RbO4Cl (F-43m): theory against experiment

Lattice constant a. Calculations give 7.803 Å with DFT-PBE. Measurements give 7.7 Å (cubic H0_5, high-temperature phase, stable above 279 C).

Volume. Calculations give 18.62 Å³/atom with PET-OMAD-S (machine-learned potential), 18.55 Å³/atom with rev-vdW-DF2, 19.92 Å³/atom with PET-OMat-S (machine-learned potential), 18.79 Å³/atom with PET-OMat-S+D3(BJ) (machine-learned potential), 17.12 Å³/atom with PBEsol+D3(BJ), 18.84 Å³/atom with PBE+D3(BJ), 16.48 Å³/atom with DFT (LDA), 19.8 Å³/atom with DFT-PBE, 19.44 Å³/atom with DFT-HSE06 and 18.36 Å³/atom with DFT-r2SCAN. Experiment gives 18.65 Å³/atom (diffraction).